[SCAN0] InAl3As2Sb2 in Cm: cell volume per atom = 26.7 Å³/atom
[r2SCAN meta-GGA] ordered Hf0.5Ti0.5Ni3 in Cmmm, #65: cell volume per atom = 12.1 Å³/atom
[rSCAN] RbCsPtC2 in P3m1, #156: cell volume per atom = 27.8 Å³/atom
[r2SCAN meta-GGA] V4CrMo3 in Fmmm, #69: cell volume per atom = 13.9 Å³/atom
[HISS] LiAgGa2S4 in I-42m, -1.2% biaxial strain in the (001) plane: cell volume per atom = 20.2 Å³/atom
[r2SCAN meta-GGA] Hf4AuGa in I422: cell volume per atom = 20.1 Å³/atom
[HSE06 hybrid DFT] HgZn2Se3 in Cc, #9: cell volume per atom = 25.1 Å³/atom
[r2SCAN meta-GGA] Ba3Mg3SbAs2H3 in R3: cell volume per atom = 23.7 Å³/atom
[r2SCAN+rVV10] La2InTe in P4/mmm, #123: cell volume per atom = 34.5 Å³/atom
[DFT-LDA] Te2Se in P63mc, +2% uniaxial strain along [1-100]: cell volume per atom = 28.9 Å³/atom
[HISS] ordered CdS0.25Se0.5Te0.25 in Pmm2, #25: cell volume per atom = 29.0 Å³/atom
[DFT (PBEsol)] ordered Rb0.5K0.5NaS in P4mm, #99: cell volume per atom = 26.3 Å³/atom
[r2SCAN+rVV10] Rh3Sn in P63/mmc: cell volume per atom = 15.0 Å³/atom
[TM] Cs2KAt3 in P-3m1, #164: cell volume per atom = 55.0 Å³/atom
[HSE06 hybrid DFT] KCaScF6 in P-6: cell volume per atom = 12.4 Å³/atom
[rigid-ion Morse (force field)] SrZnO2 in Pnma, #62: cell volume per atom = 13.9 Å³/atom [experiment: volume 13.90 Å³/atom (diffraction)]
[HSE06 hybrid DFT] MnRh2Al3 in P4/mmm (remark: doubtful): cell volume per atom = 13.7 Å³/atom
[DFT (PBEsol)] Ga2Se2Te in I41md, #109, (110) plane strained biaxially by -3%: cell volume per atom = 27.3 Å³/atom [experiment: unstrained Ga2Se2Te (I41md): volume 28.26 Å³/atom (diffraction)]
[r2SCAN meta-GGA] Ag3TeO4F in P-43m, #215: cell volume per atom = 15.7 Å³/atom
[r2SCAN meta-GGA] Ca2ZnO3 in P-3m1, #164: cell volume per atom = 12.3 Å³/atom
[HSE06 hybrid DFT] CsNdS2 in P63/mmc, +1.5% biaxial strain in the (0001) plane: cell volume per atom = 31.8 Å³/atom
[DFT (PBEsol)] MgTiN2 in I41/amd, #141: cell volume per atom = 9.6 Å³/atom
[HSE03] Sn2Ge4SiC in Fmm2, #42, +2.4% uniaxial deformation along [001]: cell volume per atom = 22.2 Å³/atom
[PET-OMAD-S (machine-learned potential)] VB2 in R-3m, #166: cell volume per atom = 8.2 Å³/atom [experiment: VB2 (P6/mmm): volume 7.82 Å³/atom (diffraction)]